Simulation summary

rSCAN predicts that gallium at the silicon position (site 1 of 2) in monoclinic ordered Pt$_2$Ge$_{0.25}$Si$_{0.75}$ [C2/m] (11.1% Ga doping) has a density of states within about 0.4 eV of the Fermi energy of 0.274 states/eV per atom. PET-OMat-S+D3(BJ) (machine-learned potential) predicts that the cubic boron monoarsenide (110) surface [F$\bar{4}$3m] (film 5.1 angstroms in thickness) has an E$_{surf}$ of 1.89 J m⁻². LDA gives the (001) face of aluminium (Al) (film 16.1 angstroms in thickness) an E$_{surf}$ of 1.16 J m⁻². Experimentally, Al (Fm-3m) has a mean surface energy of 1.08 J/m² (polycrystal). MACE-MPA-0 (machine-learned potential) gives the neutral zirconium vacancy in trigonal Hf$_2$ZrC$_3$ [P$\bar{3}$m1] (24-atom supercell, referenced to the pure elements) a formation energy of 8.01 eV. LDA predicts that a neutral Ta interstitial in TaNbO5 [Pm] (28-atom cell, from the pure elements) (remark: doubtful: it includes the strain energy of another functional's geometry) has a formation energy of 1.12 eV. revPBE predicts that the trigonal CsRbSnF$_6$ (11$\bar{2}$0) surface [P3m1] (film 12.4 angstroms in thickness) (remark: doubtful: it includes the strain energy of another functional's geometry) has an E$_{surf}$ of 0.34 J m⁻². r2SCAN+rVV10 gives a 2D sheet of molysite (iron trichloride) [R$\bar{3}$] (2-layer slab) (remark: not the ground state) a valence band maximum below the vacuum level of 7.88 eV. GGA-PBE gives the tetragonal NiFe (100) surface [P4/nmm] (film 3.7 angstroms in thickness) a density of states within about 0.2 eV of the Fermi energy of 1.236 states/eV per atom, a spin polarisation near the Fermi level of -72.49 % and a highest spin moment of any atom of 2.872 μ_B. GGA-PBEsol predicts that cubic CsRbKCrF$_6$ [F$\bar{4}$3m] has a m$_e$* of 2.56 m0. GGA-PBE gives a 2D sheet of hexagonal ZrSSe [P6$_3$mc] (thickness 1 layer) (remark: doubtful: it includes the strain energy of another functional's geometry) a formation energy from the elements of -1.29 eV/atom. PET-OMat-S+D3(BJ) (machine-learned potential) predicts that BeCl2 [P-3m1] has a volume of 17.3 Å^3/atom. In the lab, BeCl2 (Ibam) shows a volume of 22.58 Å³/atom (diffraction). GGA-PBEsol gives monoclinic TaZrS$_4$ [P2/m] a density of states within about 0.4 eV of the Fermi energy of 0.348 states/eV per atom.